Simulation summary

rosiaite-type PbSb<sub>2</sub>O<sub>6</sub>
functional: LDA
average volume per atom: 14.1 Å³/atom
expt.: volume = 14.49 Å³/atom (diffraction)

Y<sub>3</sub>ScO<sub>6</sub> (space group R-3), at 4 GPa
functional: PBEsol
average volume per atom: 13.5 Å³/atom

NaBiSn<sub>2</sub>O<sub>6</sub> (space group C2/m)
functional: HSE06
average volume per atom: 16.6 Å³/atom

Hf<sub>4</sub>Pt<sub>2</sub>In<sub>5</sub> (space group P2/m), -2.25% biaxial strain in the (001) plane
functional: PET-OMAD-S (machine-learned potential)
average volume per atom: 20.0 Å³/atom

Au<sub>3</sub>Cu (space group I4/mmm)
functional: vdW-DF
average volume per atom: 17.9 Å³/atom
expt.: Au3Cu (Pm-3m): volume = 15.76 Å³/atom (diffraction)

ZnMn<sub>2</sub>GeO<sub>6</sub> (space group R3)
functional: r2SCAN
average volume per atom: 10.0 Å³/atom

InZrN<sub>2</sub> (space group Imma)
functional: MACE-MPA-0 (machine-learned potential)
average volume per atom: 12.8 Å³/atom

V<sub>2</sub>AlN (space group P6<sub>3</sub>/mmc)
functional: PBEsol
average volume per atom: 11.4 Å³/atom

TiIrRhAl (space group I-4m2)
functional: PBEsol
average volume per atom: 14.0 Å³/atom

LaYMnRh2 (space group Pmmn)
functional: PBEsol
average volume per atom: 20.2 Å³/atom

Ag2TiSe3 (space group Cmc21)
functional: MACE-MPA-0 (machine-learned potential)
average volume per atom: 27.2 Å³/atom

Rb<sub>2</sub>Sc<sub>2</sub>Bi<sub>2</sub>S (space group I4/mmm)
functional: rVV10
average volume per atom: 33.3 Å³/atom